- Ga5 Hf4 Zn2 (space group P2/m, #10): DFT (r2SCAN) electronic DOS in a window of about ±0.4 eV centered on the Fermi energy 0.378 states/eV per atom
- tantalum(III) nitride (TaN) (space group P-62m, #189): DFT (PBEsol) electronic DOS in a window of about ±0.2 eV centered on the Fermi energy 0.098 states/eV per atom, relative energy E_rel vs. the WC-type polymorph -5.830 meV/atom
- Al4 Co3 Cu1 (space group P2/m, #10): PBEsol+DMFT largest paramagnetic-state d-shell local moment at long times 0.220 μB, highest instantaneous on-site magnetic moment of the d electrons 1.355 μB, quasiparticle mass enhancement factor m*/mb 1.401
- C6N6S3 (space group P21), at 2 GPa: PET-OMat-S+D3(BJ) (machine-learned potential) (remark: doubtful: it relaxed to a cell whose proportions differ from the given one's by over 8%) volume per atom 14 A^3/atom; vs measured: C6N6S3 (Pbca) at ambient pressure: volume 18.88 Å³/atom (diffraction)
- LaClAt2 (space group R3m), +3% biaxial strain in the (0001) plane: r²SCAN+D3(BJ) volume per atom 41 A^3/atom
- MgZnIn4O8 (space group Amm2): hybrid DFT (HSE06) onset energy of strong light absorption (abs. coeff. 10/μm) 3.962 eV, reflectivity R(λ = 589 nm) 11.86 %, RI at 589 nm 2.051, absorption index k at 589 nm 0.000, RI at 193 nm 2.194, absorption index k at 193 nm 0.503
- TiAu2 (space group I4/mmm), -0.75% biaxial strain in the (110) plane: DFT (r2SCAN) volume per atom 17 A^3/atom; vs measured: unstrained TiAu2 (I4/mmm): volume 16.74 Å³/atom (diffraction)
- Cu1 Mg1 S1 Te1 (space group P4/mmm, #123), at 1.5 GPa: AM05 volume per atom 19 A^3/atom
- Hf3 Ni1 (space group Cmcm, #63): PET-OMat-S (machine-learned potential) GH 32.08 GPa, modulus of elasticity (Hill average) 88.04 GPa, isotropic Poisson ratio (VRH) 0.372, longitudinal acoustic velocity (polycrystalline average) 3.507 km/s, vt (polycrystal) 1.582 km/s, Debye characteristic temperature from elastic data 198.2 K
- Ni3 Pb4 Pt2 (space group P3m1, #156): HSEsol calculated energy band gap 0.0 eV
- F6 In2 Mo1 Na1 (space group P4/mmm, #123), P4/mmm order with 33% unlike pairs: DFT-LDA (remark: doubtful: the gap is so narrow that the bands may be crossed or inverted) calculated energy band gap 0.0 eV
- Al2 Co4 Cr1 Fe1 (space group R-3m, #166): PBEsol+SOC electronic DOS in a window of about ±0.2 eV centered on the Fermi energy 0.609 states/eV per atom, largest local spin magnetic moment μ_spin 2.693 μB, magnitude of the largest atomic orbital magnetic moment 0.051 μB
- Ge4 Ti1 Y1 Zr4 (space group P4/m, #83): SevenNet-l3i5 (machine-learned potential) elastic constant C44 50.65 GPa, isotropic Poisson ratio (VRH) 0.330, longitudinal acoustic velocity (polycrystalline average) 5.251 km/s, vt (polycrystal) 2.647 km/s, Debye characteristic temperature from elastic data 325.5 K
- Zr2NiRu (space group Pmc21): MACE-MPA-0 (machine-learned potential) GH 41.83 GPa, modulus of elasticity (Hill average) 112.8 GPa, isotropic Poisson ratio (VRH) 0.348, longitudinal acoustic velocity (polycrystalline average) 4.710 km/s, vt (polycrystal) 2.271 km/s, Debye characteristic temperature from elastic data 292.7 K
- CoRh3P4S4 (space group R3): PET-OMat-S (machine-learned potential) B0 155 GPa
- Sc2C (space group P-3m1): hybrid DFT (HSE06) formation energy -0.6 eV per atom
- ordered Sr₀.₂₅Ca₀.₇₅Cu (space group P3m1, #156): MS-PBEl volume per atom 28 A^3/atom
- SnMo2Se2Te4 (space group P3m1): DFT-LDA calculated energy band gap 0.0 eV
- ordered Zr₀.₇₅Ti₀.₂₅O₂ (space group P-43m, #215), -1.2% biaxial strain in the (001) plane: DFT (r2SCAN) (remark: doubtful) harmonic mean of the directional hole effective masses 2.524 m₀
- ordered WS₁.₅Se₀.₅ (space group Cm, #8): r²SCAN+rVV10 calculated energy band gap 1.1 eV
- Br1 O2 U1 (space group Cmcm, #63): DFT-LDA largest local spin magnetic moment μ_spin 0.971 μB
- Cs1 H3 Sr1 (space group Pm-3m, #221), +2% uniaxial strain along [001], other dimensions held: PET-OMat-S (machine-learned potential) strain energy 1.215 meV/atom, tension-positive uniaxial stress 0.806 GPa
- Pd2 Sb1 Te3 (space group P-3m1, #164): rev-vdW-DF2 formation energy -0.3 eV per atom
- As2 Pb1 Sn1 (space group R3m, #160), +1.2% shear strain between [11-20] and [1-100]: TPSS calculated energy band gap 0.0 eV